Simulation summary

Crystal  Space group  System  Method  Result  lab value
beta′-NbRu  -  -  PBE  volume per atom 16 Å³ per atom  volume 15.88 Å³/atom (diffraction)
Cs2NaAgCl6  I4/mmm  -  HSEsol  heat of formation -1.4 eV/atom  -
O4PdU  P21/c, monoclinic  spin-unpolarized  r2SCAN  rigidity modulus 41 GPa; E 109 GPa  -
full-Heusler AlRu2Ti  -  -  PBEsol  logarithmically averaged phonon energy ħω_log 22.0 meV; clean-limit London penetration depth 49 nm; superconducting coherence length in the clean limit 215 nm; Fermi-surface variation of the superconducting energy gap Δ 65 %; λep⟨(ħω)²⟩ 294 meV²  -
lanthanum fluoride (LaF3)  Pmmn, orthorhombic  -  r2SCAN  ρ 6.41 g/cm3; signed distance to the hull of all other phases (positive above) 95 meV atom⁻¹; cohesive energy 6.06 eV/atom  LaF3 (P-3c1): density 5.9 g/cm³ (293 K), cohesive energy 6.13 eV per atom (heats of formation)
MoO3  P4bm  no spin  r2SCAN+U  theoretical band gap 1.1 eV  MoO3 (orthorhombic alpha-MoO3, Pnma): band gap 3.2 eV
CuRb2S4Ta  Fddd, orthorhombic  -  r2SCAN  K0 20 GPa  -
Mg4Ni2O8Pt  I4/mmm, tetragonal  -  r2SCAN+U  energetic preference for ferromagnetism over the lowest-lying alternative ordering -115 meV per magnetic atom  -
O6Sr2TaV  C2/m, monoclinic  -  r2SCAN+U  ρ 6.70 g/cm3; signed distance to the hull of all other phases (positive above) -46 meV atom⁻¹  -
Cl2O3Si2  P321, trigonal  -  vdW-DF-cx  theoretical band gap of the free-standing monolayer 5.97 eV  -
Al3FeO8Zn2  R-3m, rhombohedral  -  r2SCAN+U  volume per atom 10 Å³ per atom  -
AsMnSr  P63/mmc, hexagonal  -  r2SCAN  net magnetic moment μ 0.0 μB per atom  -
Cl8Cu2V3  R-3m, rhombohedral  -  r2SCAN+rVV10  ρ 3.54 g/cm3; signed distance to the hull of all other phases (positive above) 58 meV atom⁻¹; cohesive energy 3.98 eV/atom  -
BaFe2O3Se  P-31m, trigonal  -  PBE  maximum local magnetic moment 3.05 μB; μ0M 0.00 T; energetic preference for ferromagnetism over the lowest-lying alternative ordering -670 meV per magnetic atom  -
I3LiV  R-3, rhombohedral  -  r2SCAN+rVV10  volume per atom 30 Å³ per atom  -
Be2PdS3  P-4m2, tetragonal  -  r2SCAN  ρ 3.85 g/cm3; signed distance to the hull of all other phases (positive above) 12 meV atom⁻¹; cohesive energy 4.39 eV/atom  -
Rb2Pt3Se4  Fmmm  -  HSEsol  theoretical band gap 1.9 eV  -
CaO6Y2Zr  R3, rhombohedral  -  PBEsol  theoretical band gap 4.7 eV  -
TaNi3Al2  P-3m1  -  r2SCAN  ρ 8.94 g/cm3; signed distance to the hull of all other phases (positive above) 42 meV atom⁻¹; cohesive energy 5.35 eV/atom; electronic density of states at the Fermi level N(EF) 0.40 per eV per atom  -
PdPtI4  P21  -  rev-vdW-DF2  heat of formation -0.2 eV/atom  -
As2I4·H2O  P1  -  r2SCAN+D4  net magnetic moment μ 0.0 μB per atom  -
KGdGeSe4  P21  -  r2SCAN+rVV10  ρ 4.91 g/cm3; signed distance to the hull of all other phases (positive above) -20 meV atom⁻¹; cohesive energy 4.17 eV/atom  -
Y2Ni3B6  Cmmm  -  PBE  volume per atom 11 Å³ per atom  -
sulvanite-type copper niobium sulfide  -  -  HSE06  heat of formation -0.7 eV/atom  -
potassium scandium tungstate (KScW2O8)  C2/c, monoclinic  -  r2SCAN  volume per atom 12 Å³ per atom  -
LaNiO6Re  P21/m, monoclinic  -  PBEsol  volume per atom 12 Å³ per atom  -
AsKS5Si3  P1, triclinic  -  HSE06  theoretical band gap 2.6 eV  -
O12Sn3Sr4V  P1, triclinic  -  r2SCAN+U  ρ 6.11 g/cm3; signed distance to the hull of all other phases (positive above) 25 meV atom⁻¹  -
Ba2HfSe4  Cmce, orthorhombic  -  r2SCAN+D3  ρ 5.91 g/cm3; signed distance to the hull of all other phases (positive above) 9 meV atom⁻¹  -
CuF4V  I41md, tetragonal  -  r2SCAN+rVV10  ρ 4.52 g/cm3; signed distance to the hull of all other phases (positive above) 110 meV atom⁻¹; cohesive energy 4.66 eV/atom; electronic density of states at the Fermi level N(EF) 0.49 per eV per atom  -
Ba5Pb3  I4/mcm, tetragonal  spin-unpolarized  r2SCAN  volume per atom 45 Å³ per atom  -
AgO4PdV  Fdd2, orthorhombic  -  r2SCAN+U  net magnetic moment μ 0.0 μB per atom  -